Computed values

- Cs3Mg2ZnBi3 (Cmme): r²SCAN+rVV10 shear modulus G 10.7 GPa, modulus of elasticity in tension 27.2 GPa
- H4S3Br2 (C2): rev-vdW-DF2 E_form -0.07 eV atom⁻¹
- Na2AuSb (Cmcm): HSE06 with spin-orbit coupling theoretical bandgap 0.56 eV
- rhombohedral perovskite CsGeI3: r2SCAN electronic contribution to the dielectric constant from r2SCAN 6.82
- BiAu2InO4 (C2/c): r²SCAN+rVV10 average volume per atom 16.2 Å3/atom
- LiScZrO4 (Pmc21): r2SCAN theoretical bandgap 4.53 eV
- Li2CoFe3O8 (P2/c): r2SCAN average volume per atom 9.8 Å3/atom
- BiCdS2Cl (Pnma): PBE theoretical bandgap 1.90 eV
- LiCa2ReH6 (Fm-3m): r2SCAN shear modulus G 56.7 GPa, modulus of elasticity in tension 135 GPa
- Na2MnTeO6 (P-31c): r²SCAN+rVV10 average volume per atom 11.7 Å3/atom
- VCl4 (P2/m): r²SCAN+rVV10 theoretical bandgap 1.15 eV
- CaSn2P2 (P-3m1): r2SCAN net spin moment 0.00 μ_B/atom
- Ca3GdSbTe3 (Pm-3m): r2SCAN E_form -1.63 eV atom⁻¹
- Ba4AsCl5 (Immm): HSE06 under pressure (with r²SCAN+rVV10's cells and pressures) HSE06 volume deformation potential of the minimum direct band gap 1.52 eV
- MgCoF6 (R-3): r²SCAN+U average volume per atom 11.2 Å3/atom
- MnPd2F6 (P2): r²SCAN+U theoretical bandgap 1.20 eV
- K2CrO3 (Cmcm): r2SCAN lowest energy among non-FM spin configurations, referenced to FM -110 meV per magnetic atom
- CrNi8Ga (P4/m): r²SCAN+rVV10 net spin moment 0.59 μ_B/atom
- Cu2(AsO4)Br (P21/m): r²SCAN+rVV10 highest magnetic moment on any atom 0.66 Bohr magnetons, spontaneous magnetization 0.00 T, lowest energy among non-FM spin configurations, referenced to FM -3 meV per magnetic atom
- CsMn4O8 (C2/m): r²SCAN+U E_form -1.94 eV atom⁻¹
- BaMn2As2 (I4/mmm): r2SCAN theoretical direct band gap 0.79 eV
- LiCdBO3 (P-6): HSE06 theoretical bandgap 3.89 eV
- TlSbTe2 (R-3m): r²SCAN+rVV10 density ρ 7.22 g/cc, energy relative to the most stable decomposition products -27 meV atom⁻¹, cohesive energy E_c 2.76 eV atom⁻¹; vs lab value: density 7.34 g/cm³ (X-ray density)
- HgTi4TaF4 (R3m), compare: mixture: RPBE volume calculated with the RPBE functional 19.19 Å3/atom, RPBE enthalpy of formation ΔH_f at 0 K -1.689 eV atom⁻¹
- SmTbMn2O6 (Pmn21): r²SCAN+U+rVV10 (remark: 4f levels left out) theoretical direct band gap 0.38 eV
- EuIrSb (I41md): r2SCAN net spin moment 0.00 μ_B/atom
- HfNb3Co8 (R3m): r2SCAN E_form -0.11 eV atom⁻¹
- K2NiVF6 (Fm-3m): r²SCAN+U density ρ 3.71 g/cc, energy relative to the most stable decomposition products 45 meV atom⁻¹
- Eu2BN2Cl (R-3m): r2SCAN E_form -1.69 eV atom⁻¹
- Cd3GaSb3 (Pna21): r²SCAN+rVV10 net spin moment 0.00 μ_B/atom
- Sr2LaAlO5 (I4/mcm): r2SCAN theoretical bandgap 3.89 eV
- CaTe2O5 (P21/c): r2SCAN average volume per atom 17.1 Å3/atom; vs lab value: volume 16.87 Å³/atom (293 K, diffraction)